Calculated properties

According to GFN1-xTB (tight binding), GeSi3 (space group P3m1) (-1% uniaxial strain along [0001]) has a harmonic average of the effective mass of holes over crystal directions of 0.317 m0, a ΔE vs. the undeformed cell of 1.041 meV/atom and a stress along the uniaxial loading direction (positive for tension) of -1.480 GPa.
At the SCAN level, β-silicon carbide ((110) biaxial strain, ε = +2%) shows a harmonic average of the effective mass of holes over crystal directions of 0.476 m0, a ΔE vs. the undeformed cell of 13.81 meV/atom and an average of the two in-plane principal stresses (tension taken as positive) of 11.07 GPa. As measured, unstrained SiC (3C, F-43m) has a hole mass of 0.45 m_e.
At the DFT-PBE level, rhombohedral octalithium plumbate (space group R-3) (remark: doubtful) shows a harmonic average of the effective mass of holes over crystal directions of 1.542 m0.
At the DFT (LDA) level, rhombohedral ordered Sc0.5In0.5N (space group R3m) (P = 10 GPa) shows a harmonic average of the effective mass of holes over crystal directions of 0.965 m0.
At the DFT-PBEsol level, zinc-blende indium phosphide (space group F-43m) shows a harmonic average of the effective mass of holes over crystal directions of 0.110 m0, a VRH shear modulus G of 32.04 GPa, a VRH Young's modulus of 82.83 GPa, a single-crystal elastic constant C11 of 94.42 GPa and a single-crystal elastic constant C12 of 52.70 GPa. Measurements on it find a hole mass of 0.6 m_e (zincblende), a shear modulus of 34.3 GPa (isotropic average of measured elastic constants), a Young's modulus of 89 GPa, a C11 of 101.1 GPa (298 K) and a C12 of 57.6 GPa (single crystal, 298 K).
At the DFT-r2SCAN level, antifluorite rubidium selenide (under biaxial strain of +2.4% in the (001) plane, other dimensions fixed) (remark: doubtful) shows a harmonic average of the effective mass of holes over crystal directions of 2.772 m0.
At the DFT-PBE level, SnCN2 (space group R-3m) shows a harmonic average of the effective mass of holes over crystal directions of 0.363 m0.
At the DFT (LDA) level, zinc-blende aluminum arsenide (uniaxial strain ε = -3.6% along [110]) shows a harmonic average of the effective mass of holes over crystal directions of 0.228 m0.
According to DFT-PBEsol, cubic zinc telluride has a harmonic average of the effective mass of holes over crystal directions of 0.184 m0, a VRH shear modulus G of 24.16 GPa, a VRH Young's modulus of 62.76 GPa, a single-crystal elastic constant C11 of 72.97 GPa and a single-crystal elastic constant C12 of 41.63 GPa. Experiment gives it a hole mass of 0.65 m_e (zincblende), a shear modulus of 23.4 GPa, a Young's modulus of 61.1 GPa, a C11 of 71.3 GPa (cubic) and a C12 of 40.7 GPa (cubic).
According to DFT-PBE, tetragonal GaB2N2P (space group I-4m2) has a harmonic average of the effective mass of holes over crystal directions of 0.344 m0.
According to PBEsol+D3(BJ), InAl2PAs2 (space group P3m1) (on the lattice of GaAl2PAs2) has a harmonic average of the effective mass of holes over crystal directions of 0.230 m0.
According to revPBE, hexagonal sodium antimonide (space group P63/mmc) has a harmonic average of the effective mass of holes over crystal directions of 0.231 m0.